crystal  symmetry  case  functional  remark  result  measured
tetrabromomethane phase II  -  under 8 GPa  r2SCAN+D3(BJ)  doubtful  mh* (harmonic average over directions) 0.964 mₑ  -
Cu3AlPt2TaTi  Pmm2, #25  (001)-plane biaxial strain: -3%  PBEsol  -  N(E) within ~0.2 eV of EF 0.636 states/eV per atom; E(ε) − E(0) 12.70 meV/atom; ⟨σ∥⟩ (tension positive) -4.829 GPa  -
Ti-Ta-Ir-Ni compound TiTaIrNi5  Pmm2, #25  (010)-plane biaxial strain: -1%  PBEsol  -  cell volume per atom 12.0 Å³ per atom  -
Sn3Mg2Se2Te3  Immm  -0.75% biaxial strain in the (001) plane  r2SCAN  -  E(ε) − E(0) 1.033 meV/atom; ⟨σ∥⟩ (tension positive) -0.767 GPa  -
MgPb3Sn2Se6 (magnesium lead tin selenide)  P3m1, #156  -  r2SCAN  -  ΔHf -0.69 eV/atom  -
Lu-Pd-Al compound LuPd5Al4  P4/mmm, #123  -  rev-vdW-DF2  doubtful  N(E) within ~0.2 eV of EF 0.379 states/eV per atom  -
Pt2RuNiSi4 (platinum ruthenium nickel silicide)  Pm, #6  -  r2SCAN  -  N(E) within ~0.2 eV of EF 0.335 states/eV per atom  -
V-Rh compound VRh2  I4/mmm, #139  in the CrRh2 lattice  r2SCAN  -  bulk modulus 308 GPa  -
WO2  Pbcn  -  r2SCAN+rVV10  -  cell volume per atom 10.8 Å³ per atom  WO2 (P21/c): volume 11.09 Å³/atom (diffraction)
C2N2S3  Pnma, #62  -  rVV10  -  cell volume per atom 18.8 Å³ per atom  volume 20.20 Å³/atom (diffraction)
Mn-Co-Ni compound MnCo2Ni  I-4m2, #119  -  PBEsol  -  ΔHf 0.03 eV/atom  -
benzene (C6H6)  Pbca, #61  -  rVV10  -  computed min. direct gap 4.317 eV  band gap 8.0 eV (upper end of the quoted range of measured gaps)
GeSe2  P41212  -  rev-vdW-DF2  -  G_Hill 13.66 GPa; modulus of elasticity (Hill average) 34.04 GPa; elastic constant C11 55.59 GPa; elastic constant C12 -1.09 GPa; elastic constant C13 17.35 GPa  GeSe2 (amorphous): shear modulus 11 GPa, Young's modulus 27.5 GPa
Cu2CrSiSe4  Pmn21  +1.2% biaxial strain in the (100) plane  PBEsol  -  cell volume per atom 21.2 Å³ per atom  -
Hf-Pd-Ni-Al compound HfPdNiAl  P-3m1, #164  -  LDA  -  computed E_gap 0.00 eV  -
Pb7Se3Te4  R-3m, #166  ordering with R-3m symmetry, 14% of pairs unlike  r2SCAN  -  cell volume per atom 32.5 Å³ per atom  -